At the DD-RSH-CAM level, SrHfO3 (R-3) shows a calculated smallest direct gap of 7.823 eV. In the lab, SrHfO3 (Pnma) shows a band gap of 6.1 eV (film, spectroscopic ellipsometry).
At the HSE06 level, InGaN2 (P-4m2) (+2% (100) biaxial strain) shows a calculated smallest direct gap of 1.117 eV. In the lab, In0.5Ga0.5N (alloy, wurtzite, P63mc) shows a band gap of 1.75 eV (film, 295 K, optical absorption).
At the LC-ωPBE level, MgHg5Se4Te2 (P3m1) (-2% (0001) biaxial strain) shows a calculated smallest direct gap of 4.093 eV, an energy relative to the unstrained cell of 7.661 meV/atom and a mean in-plane stress, positive in tension of -2.091 GPa.
According to HSE06, B2CS (I-42d) has a calculated smallest direct gap of 2.237 eV and a hole mass (harmonic mean over directions) of 0.325 m_e.
According to DSH, PoAlGaSe4 (I-4) has a calculated smallest direct gap of 2.822 eV.
According to r2SCAN50, Zn2Cd4SeTe5 (P3m1) (+3% (0001) biaxial strain) has a calculated smallest direct gap of 3.506 eV.
At the evGW@r2SCAN level, Mg2SnGeS6 (R3) shows a calculated smallest direct gap of 2.731 eV.
At the rSCAN level, RbBeSb (P-6m2) (in the KBeSb lattice) shows a calculated smallest direct gap of 1.680 eV.